Computed values

Within MACE-MPA-0 (machine-learned potential), monoclinic Pt2Pd2GeSi3 (No. 6) is found to have a lowest ω_opt(Γ) (< 0 if imaginary) of 45.96 cm⁻¹. Within mBEEF, CsCl-type scandium antimonide is found to have an average volume per atom of 23.4 Å^3/atom. When ScSb (Fm-3m) is measured, the volume is 24.87 Å³/atom (diffraction). Within SCAN+rVV10, hexagonal CrAl5 (No. 189) is found to have an average volume per atom of 14.9 Å^3/atom. monoclinic Au2Al2SeTe3 (No. 5) was studied in SevenNet-0 (machine-learned potential), where its formation enthalpy equals -0.38 eV per atom. Within PET-MAD-S 1.6+D3(BJ) (machine-learned potential), rhombohedral Li5HF4 (No. 166) (+3% (0001) biaxial strain) is found to have an average volume per atom of 8.2 Å^3/atom. Within GAM, tetragonal InSbS2 (No. 123) (remark: without LO-TO splitting) is found to have a top zone-centre optical mode of 195 cm⁻¹. Within r2SCAN, AlB2-type chromium diboride is found to have an average volume per atom of 7.8 Å^3/atom. In experiments on it, the volume is 7.82 Å³/atom (diffraction). Within PBE0, triclinic Sb2S7 (No. 2) is found to have a calculated electronic band gap of 2.68 eV. Within WC, tetragonal Ti4FeRh (No. 123) (uniaxially strained by -1.5% along [110]) is found to have an electronic DOS in a window of about ±0.2 eV centered on the Fermi energy of 0.854 states/eV per atom. Ni8As2P (C2/m) (+1.6% biaxial strain in the (001) plane) was studied in r2SCAN, where its electronic DOS in a window of about ±0.4 eV centered on the Fermi energy equals 0.534 states/eV per atom, its energy relative to the unstrained structure equals 3.800 meV atom⁻¹ and its mean in-plane stress σ∥ (positive = tensile) equals 3.286 GPa. Within PBEsol, perovskite Ti3AlN (+3% (111) biaxial strain) (remark: doubtful) is found to have an energy relative to the unstrained structure of 17.12 meV atom⁻¹. cubic WPd7 (No. 225) was studied in r2SCAN, where its electronic DOS in a window of about ±0.2 eV centered on the Fermi energy equals 0.898 states/eV per atom.